Benchmark for Na2PtO2 (Immm)

Volume: experiment: 13.71 Å³/atom (diffraction) | calculated: r²SCAN+rVV10 13.32 Å³/atom; LDA 12.93 Å³/atom; rev-vdW-DF2 13.82 Å³/atom; r2SCAN 13.52 Å³/atom; PBEsol 13.61 Å³/atom; PET-OMAD-S (machine-learned potential) 13.63 Å³/atom; PBE 14.12 Å³/atom; HSE06 13.62 Å³/atom